Computed values

We ran DFT (r2SCAN) on V2CuC [#160] (using the V2RhC cell parameters) and found that its theoretical band gap is 0.0 eV.
When PdAg2F6 [#162] is calculated with evGW0@r2SCAN, the theoretical lowest direct bandgap is 2.733 eV.
We ran DFT (PBEsol) on Ga [R-3m] (at 3 GPa) and found that its density of states N(E) averaged over approximately E_F ± 0.4 eV is 0.250 states/eV per atom.
When Zr4N [#221] is calculated with DFT (PBEsol), the density of states N(E) averaged over approximately E_F ± 0.2 eV is 0.828 states/eV per atom, the shear modulus (VRH average) is 77.82 GPa, the E_VRH is 198.1 GPa, the C11 is 228.2 GPa, the C12 is 103.6 GPa and the C44 is 90.29 GPa.
When TlGaS2 [#140] is calculated with DFT (r2SCAN), the formation energy is -0.7 eV per atom.
When Ti4Fe [#87] is calculated with r2SCAN+rVV10, the formation energy is -0.1 eV per atom.
We ran DFT (r2SCAN) on La6Te4SO [C2/m] (at 2 GPa) and found that its lowest q = 0 optical phonon frequency ν_opt (minus sign if imaginary) is 52.33 cm-1.
We ran DFT (r2SCAN) on delafossite AgAlO2 [#166] (+1.6% (0001) biaxial strain) and found that its volume is 11 Å³/atom. Measurements on unstrained AgAlO2 (P63/mmc) find a volume of 11.09 Å³/atom (diffraction).
We ran DFT (PBEsol) on CrAl [#221] (remark: not the ground state) and found that its volume is 14 Å³/atom.
We ran DFT (PBEsol) on NaKPdH2 [#107] (remark: doubtful: the gap is so narrow that the bands may be crossed or inverted) and found that its theoretical band gap is 0.0 eV.
When Y4Au3Cd [#123] is calculated with vdW-DF2, the volume is 25 Å³/atom.
We ran DFT (PBEsol) on Cd6MgTe7 [#160] and found that its lowest q = 0 optical phonon frequency ν_opt (minus sign if imaginary) is 16.04 cm-1, its lattice thermal conductivity at 300 K, averaged over x, y and z is 4.070 W/(m K), its phonon thermal conductivity κ_ph in the plane normal to c at 300 K is 4.244 W/(m K), its c-axis κ_lat at 300 K is 3.722 W/(m K) and its average κ_L at 300 K (isotopically pure) is 4.128 W/(m K).
We ran WC on galena (PbS) [Fm-3m] (+2% biaxial strain in the (111) plane) and found that its volume is 26 Å³/atom. Measurements on unstrained PbS (Fm-3m) find a volume of 25.98 Å³/atom (200 K, diffraction).
We ran hybrid DFT (HSE06) on MnO2 [Pnnm] (remark: doubtful) and found that its theoretical band gap is 1.8 eV. As measured, MnO2 (β, P42/mnm) has a band gap of 0.26 eV.
We ran SCAN+rVV10 on SiSSe [#46] (+1% (010) biaxial strain) (remark: doubtful: it relaxed to a cell whose proportions differ from the given one's by over 8%) and found that its strain energy per atom is 0.790 meV per atom and its mean in-plane normal stress in the tension-positive convention is 0.520 GPa.
We ran SevenNet-0 (machine-learned potential) on CaY2InS [#123] (using the CaLa2InS cell parameters) (remark: without LO-TO splitting) and found that its highest phonon wavenumber at q = 0 (without LO–TO splitting) is 371 cm-1.
We ran DFT (r2SCAN) on La2Zr2BiPb [#74] and found that its theoretical band gap is 0.0 eV.
When LuAl2Si2 [#164] (+1.6% (0001) biaxial strain) is calculated with hybrid DFT (HSE06) (remark: without LO-TO splitting), the highest phonon wavenumber at q = 0 (without LO–TO splitting) is 374 cm-1.
When tetragonal CaWO4 (under an applied pressure of 3 GPa) is calculated with r2SCANh, the volume is 13 Å³/atom. In the lab, CaWO4 (I41/a) at ambient pressure shows a volume of 13.02 Å³/atom (298 K, diffraction).
When Cd3SSeTe [#44] is calculated with DFT (r2SCAN), the lowest q = 0 optical phonon frequency ν_opt (minus sign if imaginary) is 35.48 cm-1, the lattice thermal conductivity at 300 K, averaged over x, y and z is 4.523 W/(m K) and the average κ_L at 300 K (isotopically pure) is 4.598 W/(m K).
When HfMo3Zr2C2N4 [#38] is calculated with PET-OMat-S (machine-learned potential), the max. Γ phonon freq. (computed cell) is 699.8 cm-1.
When Nb5W [#65] is calculated with DFT (LDA), the density of states N(E) averaged over approximately E_F ± 0.2 eV is 1.267 states/eV per atom.
We ran DFT (PBEsol) on anatase (TiO2) (ε_[100] = -0.75%, uniaxial) and found that its low-frequency dielectric constant is 48. Experiment gives unstrained TiO2 (anatase, I41/amd) a static permittivity of 31 (average over directions).
We ran r2SCAN+D3(BJ)-ATM+SOC on AgAuBr2Cl2 [P-1] and found that its ΔE_mix vs. C2/c AgAuCl4 and C2/c AgAuBr4 is 2.465 meV per atom.
When 2H-NbS2 (uniaxial ε_[11-20] = +3%, ε_⊥ = 0) is calculated with rVV10, the density of states N(E) averaged over approximately E_F ± 0.2 eV is 1.013 states/eV per atom, the strain energy per atom is 9.014 meV per atom and the uniaxial stress (+ tensile, − compressive) is 4.623 GPa.
When Cs2VMnF6 [#225] is calculated with hybrid DFT (HSE06), the volume is 16 Å³/atom.
When Ti3Ru5 [#187] is calculated with DFT (PBEsol), the density of states N(E) averaged over approximately E_F ± 0.2 eV is 1.242 states/eV per atom.
When CdSnSSe [#187] is calculated with DFT (PBEsol), the C44 is 15.24 GPa, the VRH Poisson's ratio is 0.369, the polycrystalline longitudinal elastic wave velocity v_l is 3.850 km/s, the polycrystalline shear wave velocity is 1.754 km/s and the θ_D^el is 206.0 K.
We ran DFT (r2SCAN) on wurtz-stannite MnCu2SiS4 (remark: without LO-TO splitting) and found that its highest phonon wavenumber at q = 0 (without LO–TO splitting) is 513 cm-1.
We ran MACE-MPA-0 (machine-learned potential) on Cu3N [Pm-3m] (-1.5% uniaxial strain along [111]) and found that its lowest q = 0 optical phonon frequency ν_opt (minus sign if imaginary) is 85.96 cm-1.
We ran hybrid DFT (HSE06) on zinc-blende BAs (under an applied pressure of 12 GPa) and found that its theoretical band gap is 1.8 eV. In the lab, BAs (F-43m) at ambient pressure shows a band gap of 1.8 eV (approximate value).
We ran optB86b-vdW on CaPt6B2 [#191] and found that its volume is 16 Å³/atom.